Q: What does r2SCAN give for η-AuSn₄ [No. 68]?
A: The lattice constant a is 6.490 Å, the lattice constant b is 12.03 Å, the lattice constant c is 6.534 Å, the density is 8.748 g/cm³ and the mean distance to the nearest neighbour is 2.891 Å.
Measurements on it find a = 6.547, b = 11.757, c = 6.496 Å (X-ray diffraction, on the paper's own axes). Measurements on AuSn4 (η, PtSn4 type, Aea2) find a density of 9.2 g/cm³.

Q: What does r2SCAN give for Ba₂CdBi₂ [No. 36]?
A: The lattice constant a is 5.029 Å, the lattice constant b is 18.74 Å, the lattice constant c is 8.560 Å, the density is 6.628 g/cm³, the mean distance to the nearest neighbour is 3.225 Å and the mean distance from Bi to its 2 nearest neighbours is 3.076 Å.

Q: What does r2SCAN give for half-Heusler ZrRhSb?
A: The lattice constant a is 6.297 Å, the density is 8.405 g/cm³, the mean distance to the nearest neighbour is 2.727 Å and the mean distance from Sb to its 4 nearest neighbours is 2.727 Å.
Measurements on it find a = 6.261 Å (MgAgAs type (half-Heusler)).

Task: estimate the r2SCAN result for Zr₂N₂Te [No. 194] (-1% (0001) biaxial strain).
Answer: lattice constant a 3.668 Å, lattice constant c 14.19 Å, density 6.791 g/cm³, mean distance to the nearest neighbour 2.344 Å, shortest distance from N to its first shell of neighbours 2.156 Å and longest distance from N to its first shell of neighbours 2.177 Å

Task: estimate the r2SCAN result for MgSc2N [P63/mmc].
Answer: lattice constant a 3.231 Å, lattice constant c 15.79 Å, density 2.983 g/cm³ and mean distance to the nearest neighbour 2.474 Å

Q: What does r2SCAN give for α-ThSi2-type LaSi₂?
A: The lattice constant a is 4.388 Å, the lattice constant c is 13.63 Å, the density is 4.938 g/cm³ and the mean distance to the nearest neighbour is 2.603 Å.
As measured, it has a = 4.3, c = 13.84 Å and a density of 5 g/cm³ (tetragonal, ThSi2 type).

Task: estimate the r2SCAN result for WRu3 [Pm-3m].
Answer: lattice constant a 3.833 Å, density 14.36 g/cm³ and mean distance to the nearest neighbour 2.710 Å

Task: estimate the r2SCAN result for ordered Sn₀.₂₅Si₀.₂₅Ge₀.₅ [No. 25] (under an applied pressure of 3 GPa).
Answer: lattice constant a 4.058 Å, lattice constant b 4.077 Å, lattice constant c 5.784 Å, density 5.068 g/cm³, mean distance to the nearest neighbour 2.457 Å and shortest distance from Si to its first shell of neighbours 2.416 Å

Q: What does HSE06 give for Cs5AgCl4 [I4/mmm] (-0.8% uniaxial strain along [001])?
A: The lattice constant a is 5.077 Å, the lattice constant c is 35.60 Å, the density is 3.309 g/cm³, the mean distance to the nearest neighbour is 3.492 Å, the shortest distance from Ag to its first shell of neighbours is 3.590 Å and the longest distance from Ag to its first shell of neighbours is 3.736 Å.

Q: What does r2SCAN give for KLi₂VO₄ [No. 121] (under an applied pressure of 2.5 GPa)?
A: The lattice constant a is 5.255 Å, the lattice constant c is 6.924 Å, the density is 2.917 g/cm³, the mean distance to the nearest neighbour is 1.901 Å and the mean distance from the Li site to its 4 nearest neighbours is 2.048 Å.

Task: estimate the r2SCAN result for In₂Ga₃P₄Sb [No. 160] (-0.8% (0001) biaxial strain).
Answer: lattice constant a 4.050 Å, lattice constant c 50.34 Å, density 4.769 g/cm³, mean distance to the nearest neighbour 2.432 Å, shortest distance from In to its first shell of neighbours 2.514 Å and longest distance from In to its first shell of neighbours 2.561 Å

Task: estimate the r2SCAN result for HfTaNbC3 [P3m1] (-1.2% biaxial strain in the (11-20) plane).
Answer: lattice constant a 3.179 Å, lattice constant c 7.731 Å, density 11.87 g/cm³, mean distance to the nearest neighbour 2.223 Å, shortest distance from C to its first shell of neighbours 2.198 Å and longest distance from C to its first shell of neighbours 2.297 Å

Q: What does PBEsol give for YMn₂Ge₂ [No. 139]?
A: The lattice constant a is 3.887 Å, the lattice constant c is 10.66 Å, the density is 7.097 g/cm³, the mean distance to the nearest neighbour is 2.517 Å and the mean distance from Mn to its 4 nearest neighbours is 2.388 Å.
When it is measured, a = 3.984, c = 10.85 Å (ThCr2Si2 type, powder, 293 K, neutron diffraction) and the density is 6.63 g/cm³ (ThCr2Si2 type, powder, 293 K, from lattice constants, neutron diffraction).

Task: estimate the HSE06 result for hexagonal ZnTe [No. 186].
Answer: lattice constant a 4.336 Å, lattice constant c 7.131 Å, density 5.519 g/cm³, mean distance to the nearest neighbour 2.660 Å, shortest distance from Zn to its first shell of neighbours 2.660 Å and longest distance from Zn to its first shell of neighbours 2.666 Å
As measured, it has a = 4.31, c = 7.09 Å (hexagonal high-temperature form, high-temperature form, above 430 C). As measured, ZnTe (zinc blende, F-43m) has a density of 5.54 g/cm³.

Task: estimate the r2SCAN result for ordered AlAs₀.₈Sb₀.₂ [No. 119] (+0.5% [001] uniaxial strain).
Answer: lattice constant a 4.082 Å, lattice constant c 28.99 Å, density 3.825 g/cm³, mean distance to the nearest neighbour 2.490 Å, shortest distance from Al to its first shell of neighbours 2.475 Å and longest distance from Al to its first shell of neighbours 2.619 Å

Q: What does HSE06 give for Ga3Al2BAs6 [P3m1] (-0.8% biaxial strain in the (0001) plane)?
A: The lattice constant a is 3.889 Å, the lattice constant c is 19.35 Å, the density is 4.738 g/cm³, the mean distance to the nearest neighbour is 2.347 Å, the shortest distance from As to its first shell of neighbours is 2.063 Å and the longest distance from As to its first shell of neighbours is 2.468 Å.

Task: estimate the r2SCAN result for RbNbSe₃ [No. 36].
Answer: lattice constant a 7.480 Å, lattice constant b 12.82 Å, lattice constant c 6.188 Å, density 4.649 g/cm³, mean distance to the nearest neighbour 2.685 Å and shortest distance from Se to its first shell of neighbours 2.413 Å

Q: What does r2SCAN give for YGa3N4 [Pmm2]?
A: The lattice constant a is 3.313 Å, the lattice constant b is 6.786 Å, the lattice constant c is 4.572 Å, the density is 5.720 g/cm³ and the mean distance to the nearest neighbour is 1.988 Å.

Task: estimate the PBEsol result for K₂PdF₃Br [No. 38].
Answer: lattice constant a 3.654 Å, lattice constant b 9.875 Å, lattice constant c 7.763 Å, density 3.812 g/cm³ and mean distance to the nearest neighbour 2.238 Å

Q: What does PBEsol give for MoCo3Al2 [P4/mmm]?
A: The lattice constant a is 2.729 Å, the lattice constant c is 9.373 Å, the density is 7.774 g/cm³, the mean distance to the nearest neighbour is 2.455 Å and the mean distance from Co to its 13 nearest neighbours is 2.595 Å.

Q: What does PBEsol give for TeO₂ [No. 5] (remark: doubtful)?
A: The lattice constant a is 7.057 Å and the mean distance to the nearest neighbour is 1.932 Å.

Task: estimate the r2SCAN+D3(BJ) result for β-GaSe [No. 194] (+0.75% [11̄00] uniaxial strain).
Answer: lattice constant a 3.773 Å, lattice constant c 16.10 Å, density 5.000 g/cm³, mean distance to the nearest neighbour 2.444 Å, shortest distance from Se to its first shell of neighbours 2.457 Å and longest distance from Se to its first shell of neighbours 2.462 Å
In the lab, unstrained GaSe (P63/mmc) shows a = 3.76, c = 15.94 Å (X-ray diffraction). In the lab, unstrained GaSe (hexagonal, P63/mmc) shows a density of 5.03 g/cm³.

Q: What does r2SCAN+D3(BJ) give for TeSe₂ [No. 12]?
A: The lattice constant a is 8.017 Å, the lattice constant b is 3.944 Å, the lattice constant c is 5.343 Å, the density is 5.618 g/cm³, the mean distance to the nearest neighbour is 2.546 Å and the mean distance from Te to its 4 nearest neighbours is 2.841 Å.

Task: estimate the r2SCAN result for tetragonal rutile VO₂ (+2% [110] uniaxial strain).
Answer: lattice constant a 4.588 Å, lattice constant c 2.814 Å, density 4.652 g/cm³, mean distance to the nearest neighbour 1.910 Å, shortest distance from O to its first shell of neighbours 1.903 Å and longest distance from O to its first shell of neighbours 1.974 Å
Experiment gives unstrained VO2 (rutile, P42/mnm) a = 4.54 Å (X-ray diffraction). Experiment gives unstrained VO2 (tetragonal, P42/mnm) a density of 4.65 g/cm³ (theoretical density).

Q: What does r2SCAN give for Cd2SnO4 [Pbam]?
A: The lattice constant a is 5.587 Å, the lattice constant b is 9.934 Å, the lattice constant c is 3.200 Å, the density is 7.621 g/cm³ and the mean distance to the nearest neighbour is 2.129 Å.
As measured, it has a = 5.546, b = 9.888, c = 3.193 Å (diffraction, on the paper's own axes).

Q: What does r2SCAN give for CdHg₂S₂Se [No. 36]?
A: The lattice constant a is 12.71 Å, the lattice constant b is 7.343 Å, the lattice constant c is 6.925 Å, the density is 6.746 g/cm³, the mean distance to the nearest neighbour is 2.570 Å and the mean distance from S to its 4 nearest neighbours is 2.563 Å.

Task: estimate the r2SCAN result for Ba₂Zn₄AlGaSn₂ [No. 38] (remark: doubtful: the k-mesh, or the interpolation on it, may be too coarse).
Answer: lattice constant a 6.529 Å and lattice constant b 6.565 Å

Q: What does r2SCAN give for In₂ZrCl₆ [No. 164]?
A: The lattice constant a is 7.144 Å, the lattice constant c is 5.910 Å, the density is 3.392 g/cm³, the mean distance to the nearest neighbour is 2.627 Å and the mean distance from In to its 12 nearest neighbours is 3.609 Å.

Task: estimate the r2SCAN+D3(BJ) result for W₃MoS₄Te₄ [No. 156].
Answer: lattice constant a 3.339 Å, lattice constant c 26.62 Å, density 8.309 g/cm³, mean distance to the nearest neighbour 2.544 Å, shortest distance from S to its first shell of neighbours 2.424 Å and longest distance from S to its first shell of neighbours 2.448 Å

Q: What does PBEsol give for InCuHfSe3 [Cmcm]?
A: The lattice constant a is 3.753 Å, the lattice constant b is 14.13 Å, the lattice constant c is 9.916 Å, the density is 7.498 g/cm³ and the mean distance to the nearest neighbour is 2.576 Å.

Task: estimate the r2SCAN result for SrTaO₃ [No. 74].
Answer: lattice constant a 5.691 Å, lattice constant b 8.046 Å, lattice constant c 5.709 Å, density 8.043 g/cm³ and mean distance to the nearest neighbour 2.153 Å

Task: estimate the HSE06 result for Na2AgCl3 [Immm] (+1% biaxial strain in the (001) plane).
Answer: lattice constant a 4.041 Å, lattice constant b 5.686 Å, lattice constant c 11.81 Å, density 3.184 g/cm³, mean distance to the nearest neighbour 2.810 Å and shortest distance from Cl to its first shell of neighbours 2.810 Å